We ran DFT-r2SCAN on Cr3S8 (R-3) and found that its enthalpy of formation is -0.6 eV/atom.

We ran DFT-r2SCAN on O4 Si1 Sn1 (#141) (no spin) and found that its cell volume per atom is 11 A^3/atom.

When CoFeF6 (P2/m) is calculated with r2SCAN linear response, the width of the magnon spectrum calculated by linear response is 113 meV, the Weiss temperature from linear-response exchange parameters is -671 K and the linear-response magnon speed is 33.3 km/s.

We ran DFT-HSE06 on Ge1 K2 Te4 Zn1 (#5) and found that its computed smallest valence-to-conduction band separation at the same k-point is 2.07 eV.

When CsCl2F (P4/mmm) is calculated with DFT-HSE06, the computed bandgap is 4.1 eV.

We ran r2SCAN+U+rVV10 on Mn2 O7 Se2 (#5) and found that its computed smallest valence-to-conduction band separation at the same k-point is 1.11 eV.

When the Ti-Pd-Al compound TiPdAl (#189) is calculated with DFT-r2SCAN, the D_calc is 6.44 g/cc, the cohesion energy is 4.80 eV/atom and the density of states at the Fermi energy is 0.269 per eV per atom.

We ran DFT-r2SCAN on the Sc-Ni-In compound Sc3Ni2In4 (#174) and found that its cell volume per atom is 19 A^3/atom.

When Eu1 O4 S1 (#121) is calculated with DFT-r2SCAN, the D_calc is 4.83 g/cc and the cohesion energy is 5.09 eV/atom. Experiment gives Eu1 O4 S1 (BaSO4 type, Pnma) a density of 5.38 g/cm³ (X-ray diffraction).

When the hafnium vanadium fluoride HfVF8 (#15) is calculated with DFT-HSE06, the computed smallest valence-to-conduction band separation at the same k-point is 4.03 eV.

When spinel CdAl2S4 (Fd-3m) is calculated with r2SCANh, the computed smallest valence-to-conduction band separation at the same k-point is 3.60 eV, the D_calc is 3.60 g/cc and the ΔE vs. competing phases is 23 meV per atom. Measurements on it find a density of 3.65 g/cm³ (spinel, phase made at high pressure). Measurements on CdAl2S4 (I-4) find a band gap of 3.94 eV (single crystal, 85 K, transmittance and reflectance).

When the iron cobalt arsenide Fe3CoAs (#160) is calculated with DFT-r2SCAN, the largest local moment is 2.89 μB, the Js is 1.87 T, the absolute value of the spin polarization at EF is 34 % and the energy of the lowest non-ferromagnetic order relative to the ferromagnetic state is 86 meV per magnetic atom.